{"compound": "CdZn2O3", "space_group": "P3m1", "system": "substitutional Fe on the Zn site (site 3 of 4), 1 in 12", "method": "DFT-PBE", "remark": "doubtful: the moment doesn't fit the electron count, so bands are partly filled on this k-mesh", "calculated gap between filled and empty levels [eV]": 0.000}
{"compound": "ordered Ga0.5In0.5As0.5Sb0.5", "space_group": "R3m", "system": "neutral missing As atom, 28-atom cell, from the pure elements", "method": "DFT-PBEsol", "remark": "doubtful: it includes the strain energy of another functional's geometry", "defect formation energy [eV]": 2.73}
{"compound": "ordered Si0.5Ge0.5", "space_group": "P3m1", "method": "DFT (r2SCAN)", "calculated widest gap near the Fermi level [eV]": 0.465, "calculated gap between filled and empty levels [eV]": 0.465, "expt.": "Si0.5Ge0.5 (alloy, amorphous): optical gap = 1.43 eV (film, hydrogenated a-Si,Ge:H, about 50 at.% Ge, magnetron sputtered, Tauc plot)"}
{"compound": "ordered Hf0.75Zr0.25O2", "space_group": "I-42m", "system": "neutral H interstitial, 24-atom cell, from the pure elements", "method": "DFT-PBE", "defect formation energy [eV]": 2.88}
{"compound": "kesterite Cu2ZnSnS4", "system": "neutral missing Cu atom (site 2 of 2), 32-atom cell", "method": "DFT (r2SCAN)", "mean outward shift of the defect site's first shell of neighbours [Å]": -0.051, "largest shift of a host atom [Å]": 0.075}
{"compound": "ordered PbSe0.5Te0.5", "space_group": "R-3m", "system": "substitutional As on the Se site, 1 in 7", "method": "DFT (LDA)", "calculated widest gap near the Fermi level [eV]": 0.359, "calculated gap between filled and empty levels [eV]": 0.000, "expt.": "undoped PbSe0.5Te0.5 (alloy, Fm-3m): band gap = 0.3 eV (300 K, optical gap)"}
{"compound": "Bi2OSe2(100) surface", "space_group": "P4/nmm", "system": "8.1 Å film", "method": "MACE-MPA-0 (machine-learned potential)", "surface energy [J/m²]": 0.24}
{"compound": "CaF2-type NiSi2(110) surface", "system": "5.7 Å film", "method": "DFT (r2SCAN)", "density of states within about 0.2 eV of the Fermi level [states/eV per atom]": 0.414}
{"compound": "HfZrO4", "space_group": "Pc", "system": "neutral Hf interstitial, 24-atom cell, from the pure elements", "method": "DFT-PBE", "defect formation energy [eV]": 5.08}
{"compound": "ordered Ta0.5Nb0.5C(11-20) surface", "space_group": "R-3m", "system": "7.9 Å film", "method": "DFT-PBE", "work function [eV]": 3.91}
{"compound": "GaAl2P2Sb", "space_group": "P3m1", "system": "neutral Sb-on-Ga antisite, 24-atom cell", "method": "optB88-vdW", "calculated gap between filled and empty levels [eV]": 0.000}
{"compound": "As", "space_group": "Cmce", "system": "sheet, 2 layers", "method": "DFT (LDA)", "ionization potential [eV]": 4.41}
{"compound": "ordered Sn0.5Ge0.5Bi2Te4", "space_group": "Cm", "system": "2D slab, 2 layers", "method": "PBE+D3(BJ)", "remark": "doubtful", "work function [eV]": 5.11}
{"compound": "rock-salt TiN(001) surface", "system": "4.2 Å film", "method": "LDA (VWN)", "density of states within about 0.2 eV of the Fermi level [states/eV per atom]": 0.566}
{"compound": "Ru3Rh(010) surface", "space_group": "Pmmn", "system": "4.3 Å film", "method": "DFT-PBE", "surface energy [J/m²]": 2.45}
{"compound": "ordered GaSe0.5S0.5(100) surface", "space_group": "Pmn2_1", "system": "9.3 Å film", "method": "DFT (LDA)", "ionization potential [eV]": 5.34}
{"compound": "NiRu(110) surface", "space_group": "P4/mmm", "system": "10.9 Å film", "method": "r²SCAN+rVV10", "density of states within about 0.2 eV of the Fermi level [states/eV per atom]": 1.397}
{"compound": "WMo3S6Se2", "space_group": "Pmm2", "system": "Br substituting for Se, 1 in 4", "method": "DFT-PBE", "remark": "doubtful", "net spin moment of the cell [μB]": 0.000, "largest spin moment on one atom [μB]": 0.000}
{"compound": "Ge3N4", "space_group": "I-43d", "system": "substitutional Bi on the Ge site, 1 in 12", "method": "PBE0", "remark": "doubtful", "net spin moment of the cell [μB]": 0.500, "largest spin moment on one atom [μB]": 0.079}
{"compound": "B2 TiOs", "space_group": "Pm-3m", "system": "Pt substituting for Os, 1 in 16", "method": "PET-OMat-S (machine-learned potential)", "substitution energy [eV]": -0.05}
{"compound": "K6MnCl8", "space_group": "Fm-3m", "method": "DFT-PBEsol", "remark": "doubtful", "mean electron mass [electron masses]": 8.66}
{"compound": "MoAsF", "space_group": "R3m", "system": "2D slab, 3 layers", "method": "DFT-PBE", "remark": "doubtful", "ionization potential [eV]": 5.73}
{"compound": "Mg3P2(11-20) surface", "space_group": "P-3m1", "system": "12.4 Å film", "method": "DFT-PBEsol", "ionization potential [eV]": 4.32}
{"compound": "ordered Sc0.4In0.4Ga0.2N", "space_group": "Cm", "system": "neutral missing N atom (site 2 of 5), 30-atom cell", "method": "DFT-PBEsol", "net spin moment of the cell [μB]": 0.926, "largest spin moment on one atom [μB]": 0.042}